First-principles data

Calculations on the (001) facet of Fe<sub>2</sub>Co intermetallic in Fmmm, #69 (17.8 Å film) with DFT (PBEsol) yield an average nearest-neighbor distance of 2.402 Å, a film thickness measured between the outermost atomic centers of 15.76 Å and a minimum interatomic distance of 2.382 Å.
Calculations on La<sub>2</sub>O<sub>2</sub>Sb (101) in I4/mmm, #139 (11.5 Å film) with r2SCAN meta-GGA (remark: doubtful) yield an electron work function of 1.95 eV.
With HSE06 hybrid DFT, we obtain for neutral interstitial H in yttrium scandium nitride Y<sub>2</sub>ScN<sub>3</sub> in Cmc2<sub>1</sub>, #36 (36-atom cell, from the pure elements) (remark: doubtful: it includes the strain energy of another functional's geometry) an E<sub>form</sub> of 1.14 eV.
Calculations on the (010) surface of CsTlCu2Cl4 in I222 (4.0 Å film) with HSE06 hybrid DFT yield a VBM depth below vacuum of 6.71 eV.
With vdW-DF, we obtain for Zr incorporated on the W sublattice in 2H-Te<sub>2</sub>W (1 in 8) (remark: doubtful: it includes the strain energy of another functional's geometry) a substitutional energy of -2.14 eV.
With r2SCAN meta-GGA, we obtain for the (100) surface of Sc5SnTe5 in C2/m (12.2 Å film) a surface formation energy of 1.01 J/m^2.
With DFT (PBEsol), we obtain for Cd incorporated on the Al sublattice (next to 1 As and 3 P) in Al<sub>6</sub>AsP<sub>5</sub> in C222, #21 (1 in 24) a substitutional energy of 1.93 eV.
With SOGGA, we obtain for Sr2Ag3Zn in Fmmm a N(E) within ~0.4 eV of E<sub>F</sub> of 0.511 states/eV per atom.
With HSE06 hybrid DFT, we obtain for a neutral Si-on-Ge antisite in GeSi<sub>5</sub> in C2, #5 (48-atom cell) a calculated maximum bandgap in the neighbourhood of the Fermi energy of 1.100 eV and a calculated occupied-unoccupied gap of 1.100 eV.
With MS-PBEl, we obtain for neutral interstitial H in palladium gallium oxide PdGaO<sub>2</sub> in P6<sub>3</sub>/mmc, #194 (32-atom cell) a N(E) within ~0.4 eV of E<sub>F</sub> of 0.139 states/eV per atom.
With TM, we obtain for an ultrathin sheet of Sb<sub>2</sub>Se<sub>3</sub> in P2<sub>1</sub>/c, #14 (1 layer) an average electron effective mass of 0.34 mₑ.
With r2SCAN+D4, we obtain for a sheet of LiZnCl3 in C2/m (1 layer) a VBM depth below vacuum of 8.26 eV.
With DFT (PBEsol), we obtain for Sc<sub>2</sub>Fe<sub>3</sub>Ir intermetallic in R-3m, #166 a N(E) within ~0.4 eV of E<sub>F</sub> of 0.911 states/eV per atom, a spin polarisation near the Fermi level of -12.49 % and a largest on-site spin moment of 1.808 Bohr magnetons.
With HSE06 hybrid DFT, we obtain for the (010) facet of rubidium cadmium zinc sulfide Rb<sub>2</sub>CdZn<sub>2</sub>S<sub>4</sub> in C2/m, #12 (7.7 Å film) an average nearest-neighbor distance of 2.505 Å, a film thickness measured between the outermost atomic centers of 6.666 Å and a minimum interatomic distance of 2.175 Å.
With r2SCAN+D3(BJ), we obtain for a sheet of Ti3Te2 in I4/mmm (2 layers) a N(E) within ~0.2 eV of E<sub>F</sub> of 0.750 states/eV per atom.
With DFT (PBEsol), we obtain for the hafnium lead oxide HfPb<sub>5</sub>O<sub>8</sub> in Cccm, #66 (close pair) a pair binding energy (negative = bound) of -0.452 eV.
Calculations on Zr incorporated on the Nb sublattice in strontium niobium oxide Sr<sub>2</sub>NbO<sub>4</sub> in I4/mmm, #139 (1 in 5) with r2SCAN meta-GGA yield a substitutional energy of -2.33 eV.
Calculations on ZrPdSn in Pnma with DFT (PBEsol) yield an average volume per atom of 19.2 Å³/atom. Experiment gives ZrPdSn (F-43m) a volume of 21.05 Å³/atom (diffraction).
Calculations on Ba<sub>3</sub>Pd<sub>4</sub>Zn<sub>4</sub> intermetallic in I-43m, #217 with DFT (PBEsol) yield an average volume per atom of 22.6 Å³/atom.
Calculations on the cesium barium cadmium telluride Cs<sub>2</sub>BaCd<sub>2</sub>Te<sub>4</sub> in P-1, #2 with r2SCAN meta-GGA yield a unit cell dimension a of 4.802 Å, a lattice constant b of 9.241 Å and a unit-cell edge length c of 9.498 Å.
Calculations on the (100) facet of AgCu<sub>2</sub>Al intermetallic in Pmmn, #59 (12.9 Å film) with vdW-DF-C09 yield an electron work function of 4.73 eV.
Calculations on the (100) facet of aluminum molybdenum oxide Al<sub>2</sub>MoO<sub>6</sub> in P4<sub>2</sub>/mnm, #136 (6.7 Å film) with r2SCAN meta-GGA yield a VBM depth below vacuum of 7.38 eV.
With RPA@PBEsol, we obtain for the lithium titanium cobalt silicide LiTiCo<sub>4</sub>Si<sub>2</sub> in P4/mmm, #123 (remark: doubtful: it includes the strain energy of another functional's geometry) a formation energy referenced to the Fm-3m phases of TiCo<sub>2</sub>Si and LiCo<sub>2</sub>Si of -7.173 meV/atom.
Calculations on the (11-20) facet of rubidium manganese vanadium chloride RbMnVCl<sub>6</sub> in P312, #149 (6.3 Å film) with r2SCAN meta-GGA yield a magnetization M of 0.78 μB per atom.